Computed values

1. ZrGeO₄ (space group Cmmm, No. 65), -1.5% biaxial strain in the (010) plane: r2SCAN cell volume per atom 11 Å3/atom [observed: unstrained ZrGeO4 (I41/a): volume = 10.41 Å³/atom (diffraction)]
2. rhombohedral As₂Te₃, -1.6% biaxial strain in the (0001) plane: r²SCAN+D3(BJ) cell volume per atom 28 Å3/atom [observed: unstrained As2Te3 (C2/m): volume = 28.35 Å³/atom (300 K, diffraction)]